{"compound": "galena (lead sulphide)", "method": "r2SCAN+rVV10", "volume per atom [Å^3/atom]": 26.3, "lab value": "volume 26.06 Å³/atom (250 K, diffraction)"}
{"compound": "Hf1 O8 Si1 Sn2", "space_group": "Cmmm", "system": "+3% biaxial strain in the (001) plane", "method": "revTPSS", "electron band mass [mₑ]": 0.27}
{"compound": "nickel copper cadmium germanide Ni2Cu2CdGe", "space_group": "P-6m2", "method": "PBE", "theoretical bandgap [eV]": 0.00}
{"compound": "niobium manganese arsenide Nb4MnAs", "space_group": "P4/mcc", "method": "PBE", "length of lattice vector a [Å]": 6.243, "c lattice constant [Å]": 5.209}
{"compound": "B1 In2 O1 Ti4", "space_group": "P-3m1", "method": "r²SCAN", "DOS at EF [states/eV per atom]": 0.543}
{"compound": "Pd3Ru2PtSi3", "space_group": "Amm2", "system": "-1% biaxial strain in the (001) plane", "method": "PBEsol", "density of states N(E) averaged over approximately EF ± 0.2 eV [states/eV per atom]": 0.553, "strain energy Es [meV atom⁻¹]": 1.829, "average in-plane stress (tensile positive) [GPa]": -1.921}
{"compound": "CdFeCoO4", "space_group": "Imma", "method": "PBE+U", "maximum local spin moment [μ_B]": 4.290}
{"compound": "CoCuAl3", "space_group": "P3m1", "method": "CHGNet 0.3.0 (machine-learned potential)", "volume per atom [Å^3/atom]": 14.1}
{"compound": "potassium bismuth telluride KBiTe2", "space_group": "R-3m", "method": "SevenNet-0 (machine-learned potential)", "formation enthalpy [eV/atom]": -0.66}
{"compound": "intermetallic Mn2HgPb", "space_group": "P4/mmm", "method": "PBEsol", "remark": "not the ground state", "total magnetic moment per atom [μ_B/atom]": 1.96}
{"compound": "Ge1 Hf1 O8 Si2", "space_group": "Pm", "method": "GW (G₀W₀@PBE)", "theoretical bandgap [eV]": 3.97}
{"compound": "NiRu", "space_group": "Pm-3m", "system": "on the lattice of NiAl", "method": "PBE", "density of states N(E) averaged over approximately EF ± 0.2 eV [states/eV per atom]": 1.162, "average electron speed at the Fermi level [10⁵ m/s]": 4.182, "maximum local spin moment [μ_B]": 0.000}